DFT results

With PBE+D3, we obtain for a Te atom occupying an I lattice site in CsBa₂PI₂ (P-6m2) (substitution level 1/8) (remark: doubtful) a total spin magnetic moment of the cell of 0.013 Bohr magnetons and a largest atomic spin magnetic moment of 0.005 Bohr magnetons.
With HSE06+D4, we obtain for a neutral Si vacancy in stishovite (SiO2) (P42/mnm) (24-atom cell) a calculated widest band gap in the vicinity of the Fermi level of 5.560 eV, a calculated gap between the highest occupied and lowest unoccupied levels of 0.000 eV, a total spin magnetic moment of the cell of 4 Bohr magnetons and a largest atomic spin magnetic moment of 0.465 Bohr magnetons. Experimentally, undoped SiO2 (P42/mnm) has an optical gap of 8.75 eV (single crystal, 290 K, optical absorption threshold).
Calculations on a (0 1 0)-oriented surface of Cd₃Se₂S (Cmc2₁) (3.7 Å thick layer) with PBEsol yield a surface energy per unit area of 0.28 J m⁻².
With PBE, we obtain for an atomically thin sheet of In₄BrCl₃ (remark: doubtful) an ionization potential of 5.02 eV.
Calculations on a sheet of rhombohedral BiI3 (R-3) (1 layer) with r²SCAN+D3(BJ) yield a CBM effective mass of 0.44 mₑ.
With PBE+D3(BJ), we obtain for Mo₂WSe₃Te₃ (Cm) a formation energy per atom of -0.40 eV atom⁻¹.
With HSEsol, we obtain for In₂GaSbAs₂ (P3m1) a calculated gap between the highest occupied and lowest unoccupied levels of 0.102 eV.
Calculations on In₄AlGaP₃As₃ (Cm) with B3LYP yield a calculated bandgap energy of 1.37 eV.
With PBEsol, we obtain for a Bi atom occupying a Nb lattice site in WC-type NbN (25% Bi doping) an a of 3.035 Å, a unit cell dimension c of 2.985 Å, a doped-site bond distance d_avg, averaged over the 6 nearest neighbours of 2.426 Å and a volume change per atom of 11.99 %.
Calculations on a neutral S vacancy (site 5 of 5) in W3MoS5Se3 (Cm) (24-atom cell) with PBE+D3(BJ) yield a mean outward displacement of first-shell atoms from the defect site of -0.035 Å and a greatest distance moved by any host atom of 0.055 Å.
With PET-OMat-S (machine-learned potential), we obtain for a (11-20)-oriented surface of L11 PtPd (9.8 Å thick layer) a surface energy per unit area of 1.75 J m⁻².
With PBE0@PBE, we obtain for an atomically thin sheet of alpha-PtO₂ (P-3m1) (2-layer-thick film) a calculated lowest direct band-gap energy E_dir of 4.324 eV.